compound  symmetry  system  lab value  theory  result
CuGeSbO$_5$  C2/c, monoclinic  -  -  r2SCAN  energy above the convex hull 86 meV atom⁻¹; cohesion energy 4.42 eV atom⁻¹; ρ$_{calc}$ 5.90 g/cm³; formation energy E$_f$ calculated with spin–orbit coupling (SOC) -1.353 eV atom⁻¹
Ca$_7$Rh$_2$Au$_2$  Imm2, orthorhombic  -  -  r2SCAN  principal EFG component V$_{zz}$ at the Rh site -3.45 ×10²¹ V/m²; Rh-site field-gradient asymmetry parameter 0.58
InSbO$_3$  R3m, rhombohedral  -  -  HSE06  calculated energy gap 4.19 eV
Hf$_2$TiPd$_4$P$_4$  Pm, monoclinic  -  -  r2SCAN  calculated energy gap 0.00 eV
La$_6$Bi$_2$ON  Fm$\bar{3}$m, cubic  -  -  r2SCAN+rVV10  reflectance at a wavelength of 450 nm 35 %; reflectance at a wavelength of 550 nm 32 %; reflectance at a wavelength of 633 nm 38 %; reflectance at a wavelength of 650 nm 40 %
Cu$_3$TiO$_4$  C2/m, monoclinic  -  -  r2SCAN+U  heat of formation -1.64 eV atom⁻¹
Zr$_3$RhO  Cmcm, orthorhombic  -  -  r2SCAN  interband ε$_2$ at 3 eV 11; interband ε$_2$ at 5 eV 10
Nb$_3$Si(PO$_4$)$_6$  R3, rhombohedral  -  -  r2SCAN  density of states effective mass for electrons 5.7 m0; CB effective density of states at room temperature 3.4e+20 cm⁻³; energy distance to the next-lowest conduction band with the same spin orientation 0.00 eV; energy distance to the bottom of the conduction band of opposite spin 0.11 eV; effective hole mass 13 m0; density-of-states mass m$_d$* for holes 4.2 m0
Ti3MnCo2  P4/mmm  -  -  r2SCAN  D(E$_F$) 0.44 per eV per atom
YPd$_3$B  P4mm, tetragonal  -  -  r2SCAN  400–700 nm absorption cross section per volume of a sphere in water in the small-particle limit 16 μm²/μm³; 700–1350 nm absorption cross section per volume of a sphere in water in the small-particle limit 4.1 μm²/μm³
Ho$_6$FeSb$_2$  P$\bar{6}$2m, hexagonal  -  -  r2SCAN+rVV10  heat of formation -0.65 eV atom⁻¹
SrRuO$_3$  Cm, monoclinic  -  -  r2SCAN  distance between the nearest ruthenium and oxygen atoms 1.93 Å; distance between the nearest strontium and oxygen atoms 2.55 Å
Ti$_4$VIr$_5$  Pmmm, orthorhombic  -  -  r2SCAN  DOS at E$_F$ with SOC 0.57 per eV per atom; SOC-corrected cohesive energy 6.37 eV atom⁻¹
Mg$_4$Sn$_2$Bi  P2$_1$/m, monoclinic  -  -  r2SCAN  400–700 nm absorption cross section per volume of a sphere in water in the small-particle limit 11 μm²/μm³; 700–1350 nm absorption cross section per volume of a sphere in water in the small-particle limit 3.7 μm²/μm³
KCr$_5$Te$_6$Se$_2$  C2/m, monoclinic  -  -  r2SCAN+rVV10  cell volume per atom 25.6 Å3/atom
La3Ni2Rh6Pt  R-3m  -  -  r2SCAN  heat of formation -0.62 eV atom⁻¹
BaSnCl6  Cc  119Sn Mössbauer spectrum  -  r2SCAN+rVV10  Sn isomer shift δ (vs. CaSnO$_3$ or SnO$_2$) 0.67 mm/s; quadrupole splitting ΔE$_Q$ of Sn -0.26 mm/s; principal EFG component V$_{zz}$ at the Sn site 3.08 ×10²¹ V/m²; Sn-site field-gradient asymmetry parameter 0.39
Bi$_3$O$_4$At  P4/mmm, tetragonal  -  -  r2SCAN  principal EFG component V$_{zz}$ at the O site 5.60 ×10²¹ V/m²; O-site field-gradient asymmetry parameter 0.74; unsigned quadrupole coupling constant (QCC) of O 3.47 MHz; highest pure quadrupole resonance frequency of oxygen 0.959 MHz; principal EFG component V$_{zz}$ at the At site 26.2 ×10²¹ V/m²; At-site field-gradient asymmetry parameter 0.00
LaPdAlN  P4/nmm, tetragonal  -  -  r2SCAN  heat of formation -1.20 eV atom⁻¹
CsRbNiH$_6$  P3m1, trigonal  -  -  r2SCAN+rVV10  distance between the nearest nickel and hydrogen atoms 1.50 Å; distance between the nearest rubidium and hydrogen atoms 2.89 Å; distance between the nearest cesium and hydrogen atoms 2.98 Å
Zr$_6$MnRu$_5$  Immm, orthorhombic  -  -  r2SCAN  average Bader volume per Zr atom 13.2 Å3; average Bader volume per Mn atom 17.0 Å3; average Bader volume per Ru atom 21.8 Å3
BaIn$_2$Se$_4$  Fddd, orthorhombic  -  -  r2SCAN+rVV10  energy above the convex hull 0.0 meV atom⁻¹; cohesion energy 3.87 eV atom⁻¹; ρ$_{calc}$ 5.19 g/cm³
C$_{22}$H$_{18}$  P$\bar{1}$, triclinic  -  volume = 8.83 Å³/atom (293 K, diffraction)  r2SCAN+rVV10  cell volume per atom 8.2 Å3/atom
RbBr2F  P4/mmm  -  -  r2SCAN+rVV10 shifted to the HSE06 gap  n$_o$(589 nm) 1.56; c-axis refractive index at 589 nm 2.54